First-principles data

With r²SCAN, we obtain for AuSiAs (No. 160) (+3% uniaxial strain along [11-20]) a lattice parameter a of 3.660 Å, a c of 17.63 Å, a ρ_calc of 7.182 g cm⁻³, an avg. NN distance rNN of 2.332 Å, a shortest bond length from Au to its first coordination sphere of 2.313 Å and a longest Au–neighbour distance in the first coordination sphere of 2.488 Å. Calculations on AlTaTiC (No. 186) with BEEF-vdW yield a heat of formation of -0.7 eV per atom. Calculations on Cu3PS4 (No. 215) with r²SCAN yield a ρ_calc of 4.230 g cm⁻³, an avg. NN distance rNN of 2.171 Å, a lattice parameter a of 5.159 Å and an average distance from the S site to its 4 nearest neighbors of 2.236 Å. Calculations on CdS (No. 186) with HISS yield a theoretical VBM–CBM gap of 2.6 eV. Measurements on CdS (phase not stated) find a band gap of 2.4 eV (direct, bulk). With LDA, we obtain for BiCsF4 (No. 123) a modulus of rigidity (Hill average) of 27.69 GPa, a VRH Young's modulus of 73.66 GPa, a second-order elastic constant C11 of 122.6 GPa, a second-order elastic constant C12 of 47.74 GPa and a second-order elastic constant C13 of 46.97 GPa. Calculations on La2Cu (R-3m) with r²SCAN yield a theoretical VBM–CBM gap of 0.0 eV. Calculations on WMo2 (P-1) (-1.5% biaxial strain in the (010) plane) with PBEsol yield a D(E) averaged from about 0.2 eV below to about 0.2 eV above EF of 0.572 states/eV per atom, an energy relative to the unstrained structure of 11.30 meV/atom and an average in-plane normal stress (+ tensile, − compressive) of -7.785 GPa. Calculations on BiTlNa2I4Br2 (No. 1) with PBEsol yield a volume per atom of 38 Å³/atom. With PET-OMat-S (machine-learned potential), we obtain for Cs2BaCl4 (I4/mmm) a heat of formation of -2.3 eV per atom. Calculations on TiCu2Fr2Te4 (No. 21) with HSE06 yield a theoretical VBM–CBM gap of 1.6 eV. Calculations on Co4Sb3AsS4 (No. 1) with r2SCAN+rVV10 yield a heat of formation of -0.4 eV per atom. With r²SCAN, we obtain for Fe2YSi2 (No. 139) a lattice parameter a of 3.955 Å, a c of 9.430 Å, a ρ_calc of 5.781 g cm⁻³ and an avg. NN distance rNN of 2.411 Å. Experimentally, it has a = 3.923, c = 9.951 Å (powder X-ray diffraction).